First-principles data

Task: estimate the GW (G0W0 from r2SCAN) result for Y3InO6 (space group R-3, rhombohedral).
Answer: calculated minimum direct band gap 5.88 eV, QP renormalization factor Z_VBM 0.78, Z factor at the conduction band edge 0.84, calculated band gap including spin-orbit coupling 5.70 eV and calculated lowest direct bandgap including spin-orbit interaction 5.87 eV
In experiments on Y1.5In0.5O3 (alloy, Ia-3), the band gap is 4.7 eV (film, UV-vis transmission).

Q: What does r2SCAN give for FePd3 (space group P63/mmc, hexagonal)?
A: The B0 is 185 GPa.
In the lab, FePd3 (atomically ordered cubic (Cu3Au type), Pm-3m) shows a bulk modulus of 188 GPa (single crystal, high-pressure single-crystal neutron diffraction).

Q: What does r2SCAN+rVV10 give for Sn3GeSe4 (space group Pm, monoclinic)?
A: The shear modulus G is 19.9 GPa, the Young's modulus is 48.9 GPa, the Poisson coefficient is 0.23, the mass per unit volume is 5.88 g cm⁻³, the bulk modulus is 28.3 GPa and the universal elastic anisotropy index is 1.6.

Task: estimate the r2SCAN+rVV10 result for SrLaPSe (space group R3m, rhombohedral).
Answer: energy separation ΔE to the next valence band 0.00 eV